DFT results

Formula  Symmetry  System  experimental value  Theory  Remark  Result
Sn6GeSi5  P3m1, trigonal  +1.5% biaxial strain in the (11-20) plane  -  GGA-PBEsol  -  energy relative to the unstrained cell 3.405 meV/atom; mean in-plane stress, positive in tension 1.658 GPa
Cs2BaGe2Te4  C2/m, monoclinic  on the lattice of Cs2BaSn2Te4  -  r²SCAN  -  mean electron effective mass 0.31 electron masses
C6H8O4  P-1, triclinic  -  volume = 9.30 Å³/atom (150 K, diffraction)  rVV10  -  volume 9 Å³ per atom
Pt4Cu3Al  I4/mmm, tetragonal  -1% biaxial strain in the (001) plane  -  AM05  -  density of states within about 0.2 eV of the Fermi level 0.407 states/eV per atom
Sc2RuAu  P4/mmm, tetragonal  -  -  GGA-PBEsol  -  density of states within about 0.4 eV of the Fermi level 0.526 states/eV per atom
Ag4SiGeS6  Cm, monoclinic  at 6 GPa  -  GGA-PBEsol  -  volume 19 Å³ per atom
MnFe2Ge3  Cmmm  -  -  r²SCAN  -  volume 15 Å³ per atom
2H-barium nickel trioxide  -  +2% biaxial strain in the (0001) plane  unstrained BaNiO3 (P63/mmc): volume = 13.20 Å³/atom (diffraction)  HSE06  -  volume 14 Å³ per atom
Ca2LuSbO6  C2/m, monoclinic  -  -  MACE-MPA-0 (machine-learned potential)  -  formation energy -2.9 eV per atom
ordered Sn0.1Ge0.3Si0.6  Imm2, orthorhombic  +1.5% shear strain between [001] and [010]  -  GFN1-xTB (tight binding)  -  energy relative to the unstrained cell 0.678 meV/atom; shear stress 0.619 GPa
Ta3Pt5  Cmmm, orthorhombic  -  -  r²SCAN  -  volume 16 Å³ per atom
LaGdGeN2O2  P3m1, trigonal  -  -  MACE-MPA-0 (machine-learned potential)  -  elastic constant C44 0.49 GPa; Poisson's ratio (Hill average) 0.430
SeS  C2  -  -  r²SCAN-L  doubtful  mean electron effective mass 0.74 electron masses
MgCd2SnO4  Imm2  -  -  HSE06  -  calculated smallest direct gap 2.094 eV
RhSbS  Pmn21, orthorhombic  -  -  BEEF-vdW  -  lowest optical phonon at the zone centre (negative if imaginary) 95.72 cm⁻¹
titanium(II) chloride  Fmm2, orthorhombic  +0.5% biaxial strain in the (010) plane  -  LDA  -  volume 18 Å³ per atom
YAlN2  C2/m, monoclinic  -  -  LDA  -  hole mass (harmonic mean over directions) 0.381 m_e
LaHfSbO6  P312, trigonal  -  -  MS1  -  volume 14 Å³ per atom
C6H6In2F2Se4  P-1, triclinic  at 1 GPa  -  r²SCAN+D3(BJ)-ATM+SOC  -  mean electron effective mass 0.70 electron masses
pre-perovskite lead(II) titanate  -  -3.6% uniaxial strain along [001], other dimensions held  -  MACE-MPA-0 (machine-learned potential)  -  energy relative to the unstrained cell 10.43 meV/atom; uniaxial stress, positive in tension -6.213 GPa
CaPt2Au4  I4/mmm, tetragonal  +2.4% uniaxial strain along [110]  -  r²SCAN  -  mean transverse strain -0.708 %
PbLa2ZrO6  R32, rhombohedral  -  -  HSE06  -  calculated smallest direct gap 2.761 eV
ScIn2Ga2N5  R3m, rhombohedral  -  -  GGA-PBEsol  -  calculated smallest direct gap 0.620 eV
C10H6Cl2AuI4N2  P-1  -3% biaxial strain in the (001) plane  -  rVV10  -  volume 17 Å³ per atom
VSSe  Cm, monoclinic  -  -  HSE06+D3(BJ)  -  net magnetic moment 0.3 μB per atom
CoNi6Sb  P4/mmm, tetragonal  +0.5% biaxial strain in the (110) plane  -  r²SCAN  -  volume 12 Å³ per atom
Na3Ag3Sb2  R-3m, rhombohedral  -  -  GGA-PBEsol  -  volume 25 Å³ per atom
Sc6PAs5  C2/m  -  -  HSE06  -  calculated band gap 0.0 eV
Y3NiLiCuAl3  P-62c  +1.6% biaxial strain in the (0001) plane  -  GGA-PBEsol  -  calculated band gap 0.0 eV
Cu4Zn3  Immm  -  -  AM05  doubtful: it includes the strain energy of another functional's geometry  formation energy -0.1 eV per atom
C5FeO5  C2/c, monoclinic  at 1 GPa  -  LDA+U  -  mean electron effective mass 3.52 electron masses
V6C3O  R3, rhombohedral  -  -  SCAN  doubtful: it includes the strain energy of another functional's geometry  formation energy -0.8 eV per atom